We ran PBEsol on ZnSnAsP (I212121) ((1,1) superlattice) and found that its average volume per atom is 23.6 Å³/atom.

We ran PBEsol on PdCuTe2Se2 (P2) ((2,2) superlattice) and found that its average volume per atom is 21.0 Å³/atom.

We ran MACE-MPA-0 (machine-learned potential) on the yttrium lutetium tantalum nitride YLuTa2N4 (P-3m1) ((1,1) superlattice) and found that its Debye temperature derived from elastic moduli is 552.7 K.

When Cu3Sn (P63/mmc) is calculated with PBEsol+D3 (remark: doubtful: it includes the strain energy of another functional's geometry), the E_form is -0.03 eV/atom. As measured, Cu3Sn (ε) has a formation enthalpy of -31 kJ/mol, or -0.081 eV/atom (298 K).

We ran r2SCAN on the Hf-Ta-Nb-Cr compound Hf2TaNbCr8 (P-4m2) ((1,1) superlattice) and found that its average volume per atom is 14.1 Å³/atom.

We ran r²SCAN+D3(BJ) on a two-dimensional structure of ZrSeHI (2L, θ = 180°, Se atop H) (remark: doubtful) and found that its IP is 3.19 eV.

We ran r2SCAN on DyAsO4 (I41/amd) and found that its average volume per atom is 13.2 Å³/atom. As measured, it has a volume of 13.10 Å³/atom (diffraction).

We ran AM05 on MgCdTeSe (Cm) ((4,4) superlattice) and found that its density of states N(E) averaged over approximately E_F ± 0.4 eV is 0.169 states/eV per atom.